{"compound": "ScCu2InO4", "space_group": "P-3m1", "system": "biaxially strained by -1% in the (0001) plane", "method": "PBE", "out-of-plane strain normal to (0001) [%]": 0.570}
{"compound": "GeSn6C", "space_group": "Pm", "method": "LDA", "remark": "without LO-TO splitting", "top zone-centre optical mode [cm^-1]": 567}
{"compound": "WMoO6", "space_group": "P4mm", "method": "MACE-MPA-0 (machine-learned potential)", "remark": "without LO-TO splitting", "top zone-centre optical mode [cm^-1]": 964}
{"compound": "HfNiSi", "space_group": "F-43m", "method": "PBEsol", "min. optical phonon freq. at Γ (imag. as negative) [cm^-1]": 247.4}
{"compound": "Hf2CGe", "space_group": "Imm2", "method": "r2SCAN", "ρ_calc [g/cm³]": 12.00, "average nearest-neighbor distance [angstrom]": 2.337, "length of lattice vector a [angstrom]": 3.182, "lattice constant b [angstrom]": 7.596, "c [angstrom]": 5.057}
{"compound": "GeSi3", "space_group": "P3m1", "system": "(10-10) in-plane biaxial strain of +2%, no out-of-plane cell relaxation", "method": "LDA", "average nearest-neighbor distance [angstrom]": 2.376, "shortest Ge–neighbor distance in the first coordination shell [angstrom]": 2.385, "first-shell Ge bond distance (max.) [angstrom]": 2.438}
{"compound": "Ge3C2S2", "space_group": "P3", "method": "r2SCAN", "mean atomic volume [Å³/atom]": 19}
{"compound": "HfGeZrTiO8", "space_group": "I-4", "system": "biaxially strained by +2.4% in the (001) plane", "method": "PBEsol", "computed minimum direct band gap [eV]": 3.174}
{"compound": "Ti4InAlC2", "space_group": "P-6m2", "method": "PET-OMAD-S (machine-learned potential)", "min. optical phonon freq. at Γ (imag. as negative) [cm^-1]": 75.37}
{"compound": "Nd3Mn3Sb4", "space_group": "Fdd2", "method": "PBE", "mean atomic volume [Å³/atom]": 25}
{"compound": "CuMnS2", "space_group": "R-3m", "method": "PBE", "remark": "not the ground state", "N(E) within ~0.2 eV of E_F [states/eV per atom]": 0.284, "average electron speed at the Fermi level [10⁵ m/s]": 5.907, "spin polarization near the Fermi level [%]": 95.74, "largest atomic spin magnetic moment [μ_B]": 3.864}
{"compound": "trigonal Te", "space_group": "P3221", "method": "rev-vdW-DF2", "remark": "doubtful: the gap is so narrow that the bands may be crossed or inverted", "computed energy gap [eV]": 0.1, "observed": "band gap = 0.32 eV (hexagonal, electrical conductivity)"}
{"compound": "YInAlN3", "space_group": "P3m1", "method": "PBE0", "computed energy gap [eV]": 3.4}
{"compound": "ferrous oxide (FeO)", "space_group": "Fm-3m", "system": "biaxially strained by -2% in the (001) plane", "method": "PET-OMat-S (machine-learned potential)", "mean atomic volume [Å³/atom]": 10, "observed": "unstrained FeO (Fm-3m): volume = 10.12 Å³/atom (298 K, diffraction)"}
{"compound": "cubic yttrium(III) oxide", "method": "HSE06@PBE", "computed energy gap [eV]": 5.8, "observed": "band gap = 5.6 eV (approximate)"}
{"compound": "InScO3", "space_group": "P63/mmc", "method": "PBEsol", "remark": "without LO-TO splitting", "top zone-centre optical mode [cm^-1]": 634}